compound; space group; system; theory; V/N [Å³/atom]; experimental value
Mg1 Se1 Te1 Zn1; P3m1, #156; -; DFT-PBE; 28.6; -
Hf1 N8 Si5; I-4, #82; -; DFT-PBEsol; 10.5; -
O5 Sr2 Zn3; Immm, #71; at 4 GPa; rigid-ion Morse (force field); 12.4; -
C2 Ta1 V1; R-3m, #166; +1.5% uniaxial strain along [0001]; TPSS; 10.2; -
rhombohedral molybdenum(IV) sulfide; -; +0.75% biaxial strain in the (0001) plane; rev-vdW-DF2; 18.0; unstrained MoS2 (R3m): volume = 17.61 Å³/atom (diffraction)
GaAl5PAs5; P3m1; -1.5% biaxial strain in the (0001) plane; SevenNet-l3i5 (machine-learned potential); 18.1; -
Co3Au3Sn2; R3m; at 6 GPa; DFT (LDA); 15.6; -
Ga3 K2 Mg3; R3m, #160; -; DFT-PBEsol; 22.9; -
tantalum arsenide; I4_1md, #109; -0.5% biaxial strain in the (001) plane; DFT-PBE; 17.5; -
N2 Ti1 Zr3; Pm, #6; +1.2% biaxial strain in the (010) plane; DFT-PBEsol; 15.1; -
C2 Se2 Zn1; Pc, #7; at 8 GPa; DFT-PBEsol; 13.6; -
Ge1 Si1; P3m1, #156; -; r²SCAN+rVV10; 21.2; -
ceria (CeO2); Fm-3m; -; DFT-r2SCAN; 13.4; volume = 13.20 Å³/atom (diffraction)
Si1 Sn1; C2/c, #15; -1% biaxial strain in the (001) plane; DFT-r2SCAN; 26.5; -
Bi1 Nb1 Te4; P2_1/m, #11; -; PET-MAD-S 1.6 (machine-learned potential); 31.7; -
Hf2ZrSe4Te2; P3m1; -; r²SCAN+D3(BJ); 26.9; -
tantalum dioxide; I4_1/amd, #141; -; DFT-PBEsol; 11.7; TaO2 (I41/a): volume = 11.31 Å³/atom (diffraction)
LiBiHf2O6; I-42m; at 16 GPa; CHGNet 0.3.0 (machine-learned potential); 12.0; -
O4 Si1 Sn1; P2, #3; -1.6% biaxial strain in the (100) plane; DFT-PBEsol; 13.7; -
rock-salt ErSb; Fm-3m; +1% biaxial strain in the (111) plane; DFT-PBE; 30.6; unstrained ErSb (Fm-3m): volume = 28.46 Å³/atom (diffraction)
B1 In3 P4; Pmmm, #47; -; DFT-PBEsol; 18.9; -
La1 O6 Sc2 Y1; P-6m2, #187; +1% uniaxial strain along [1-100]; DFT-PBE; 14.6; -
Ag1 Pd1; P3m1, #156; -2.4% biaxial strain in the (11-20) plane; DFT-PBE; 16.2; -
Hg3SeTe2; C222; -; DFT (LDA); 28.0; -